Simulation summary

| Formula | Symmetry | Case | Method | Result | experiment |
|---|---|---|---|---|---|
| SrIn2Se2 | R-3m | - | r2SCAN+rVV10 | formation enthalpy -1.15 eV/atom | - |
| Ac3 Be1 N3(101) slab | No. 123 | - | DFT-r2SCAN | surface energy σ 0.84 J m⁻² | - |
| LiScO2 | R-3m | - | DFT-r2SCAN | calculated minimum direct energy gap 5.23 eV | - |
| M-type GdTaO<sub>4</sub> | - | - | DFT-r2SCAN | maximum local magnetic moment 6.88 Bohr magnetons; J<sub>s</sub> 0.00 T; lowest energy among non-FM spin configurations, referenced to FM -1 meV per magnetic atom | saturation moment per atom = 1.147 μB (powder, saturating magnetisation at 2 K and 9 T) |
| B4 C5 Ta6 | No. 12 | rich: C | DFT-r2SCAN | surface energy of the most stable facet and termination in the C-rich limit 1.44 J m⁻²; work function Φ for the most stable facet and termination at the C-rich limit 6.48 eV | - |
| B1 Pt2(110) slab | No. 58 | - | RPBE | CH<sub>3</sub> adsorption energy (RPBE) 0.42 eV | - |
| Cu1 In1 Mg22 Mo8 N32 | No. 8 | - | r2SCANh | calculated band gap with SOC 2.22 eV; density 3.92 g/cm3; energy relative to competing phases 32 meV atom⁻¹ | - |
| Pd6 Zn1 Zr1 | No. 123 | - | DFT-r2SCAN | atomic volume 15.3 Å^3/atom | - |
| La2 O12 W3 | No. 113 | - | DFT-HSE06 | net magnetization 0.00 μB/atom | - |
| B2 Ge1 Ni5 | No. 140 | - | DFT-r2SCAN | modulus of rigidity (G) 47 GPa; Young's modulus of elasticity 132 GPa | - |
| Rb2O2 | Immm | - | DFT-HSE06 | calculated minimum direct energy gap 3.48 eV; calculated band gap with SOC 3.40 eV | - |
| Mo18 Nb3 S47 Tc4 | No. 143 | - | r2SCAN+rVV10 | atomic volume 18.0 Å^3/atom | - |